formula & symmetry & case & observed & functional & remark & result \\
\hline
MgHgZn2Se3S & Cm & - & - & r²SCAN & - & hole effective mass (harmonic mean over directions) 0.411 m₀; G_VRH 21.19 GPa; VRH-averaged elastic modulus E 56.67 GPa; ΔH_mix relative to MgHgZn2Se4 (Cm) and MgHgZn2S4 (Cm) -9.224 meV atom⁻¹; VRH Poisson's ratio 0.338; isotropic aggregate V_P 4.027 km/s \\
TiNbMo4Ru2 & R-3m & - & - & r²SCAN & - & density of states N(E) averaged over approximately E_F ± 0.2 eV 1.012 states/eV per atom \\
AuAg4 & R-3m & (10-11) surface, film thickness 7.4 Å & - & r²SCAN & - & mean nearest-neighbor separation 2.829 Å; slab thickness between the outermost nuclei 6.557 Å; minimum atomic pair distance r_min 2.814 Å \\
Zr6VGa2 & - & (10-10) slab, with a thickness of about 13 Å, orientation given in the ordered crystal's own axes & - & optPBE-vdW & - & work function 3.77 eV \\
Na3Tl2Br5 & C2/m & (100) surface, film thickness 18.9 Å & - & PET-MAD-S 1.6 (machine-learned potential) & - & surface energy γ 0.23 J m⁻² \\
Sn2PtS4Se2 & Cm & - & - & rev-vdW-DF2 & - & electron effective mass m* 0.75 m₀ \\
La3Pt2NiSn3 & - & (10-10) slab, with a thickness of about 13 Å, orientation given in the ordered crystal's own axes & - & HISS & - & work function 2.82 eV \\
Zr4AuGe & P4/mcc & (101) surface, film thickness 6.3 Å & - & GGA-PBEsol & - & work function 3.63 eV \\
Ca2ZnGa6 & C2/m & (110) surface, film thickness 15.1 Å & - & WC & doubtful: it includes the strain energy of another functional's geometry & surface energy γ 0.96 J m⁻² \\
NaGeP & P63mc & (11-20) surface, film thickness 9.0 Å & - & r2SCAN+rVV10 & - & surface energy γ 0.91 J m⁻² \\
La6IrCo & P-1 & - & - & PBEsol+DMFT & - & maximum long-time d-shell magnetic moment in the paramagnetic phase 0.062 μB; largest equal-time local magnetic moment of any d shell 1.396 μB; quasiparticle mass enhancement 1.023 \\
hcp Co & P63/mmc & - & band gap 0 eV (a metal, no gap) & PBEsol+DMFT & - & computed band-gap energy 0.00 eV \\